DFT results

Formula; Space group; System; Method; Remark; Result; measured
Fr2NaAcCl6; Fm-3m; -; DD-RSH-CAM with spin-orbit coupling; -; computed band gap 8.3 eV; -
orthorhombic K2TiP2; Ibam, #72; -; DFT-r2SCAN; -; formation energy -0.8 eV/atom; -
trigonal Na2Al2O(BO3)2; P-31c, #163; -; DFT-HSE06; -; computed band gap 6.1 eV; -
orthorhombic Sr2Co2O5; Pbam, #55; -; PBE+U; the magnetic order is undecided; net magnetic moment 0.0 μB/atom; -
Ta5Ge2C3; R-3m; -; DFT-PBE; -; volume 14 Å³/atom; -
monoclinic Cs3MnO4; P2_1/m, #11; -; r2SCAN+U; -; "density 4.70 g/cm³; energy above competing phases -168 meV/atom"; -
CsTaN2Br6; R3m; -; r2SCAN+rVV10; -; "density 4.46 g/cm³; cohesive energy 3.85 eV/atom"; -
orthorhombic Rb2ReOF4; Cmcm, #63; -; DFT-r2SCAN; -; "largest atomic moment 1.08 μB; magnetisation 0.00 T; lead of parallel spins over the best other order -340 meV per magnetic atom"; -
rhombohedral manganese(II) niobate (MnNb2O6); R3, #146; -; r2SCAN+U; -; volume 13 Å³/atom; MnNb2O6 (Pbcn): volume 11.73 Å³/atom (diffraction)
ScPdAs; P-62m; compare: structure; LDA against the same structure; -; energy in LDA above the lower structure in its try's report 15 meV per atom; -
Ca2AuN; Cmcm; -; r2SCAN+rVV10; -; volume 19 Å³/atom; volume 19.89 Å³/atom (diffraction)
monoclinic H3P2OBr3; Cm, #8; -; r2SCAN+D3; -; net magnetic moment 0.0 μB/atom; -
monoclinic CoFeF6; P2_1/c, #14; transition: Néel; r2SCAN+U fit to orders; -; "Curie-Weiss temperature by the fit to orders -602 K; magnon bandwidth by the fit to orders 84 meV; magnon speed by the fit to orders 22.1 km/s"; -
orthorhombic Y4BiO4Cl; Cmmm, #65; -; r2SCAN+rVV10; -; volume 19 Å³/atom; -
K2Fe3Se4; Ibam; -; DFT-r2SCAN; -; volume 24 Å³/atom; -
Gd2RhPd3Sn2; R3m; -; DFT-PBE; -; "shear modulus 14.9 GPa; Young's modulus 43 GPa"; -